r2SCAN+rVV10 predicts that CaNi2Ge2 (I4/mmm, tetragonal) has an atomic volume of 16.2 A^3/atom. r2SCAN+rVV10 gives CaCu2SiTe3S (Cm, monoclinic) an atomic volume of 25.7 A^3/atom. Measurements on LaSb (Fm-3m) find a volume of 34.17 Å³/atom (diffraction). r2SCAN+rVV10 gives rock-salt LaSb an atomic volume of 34.8 A^3/atom. r²SCAN predicts that PbZr2O2 (I4/mmm, tetragonal) has an atomic volume of 16.3 A^3/atom.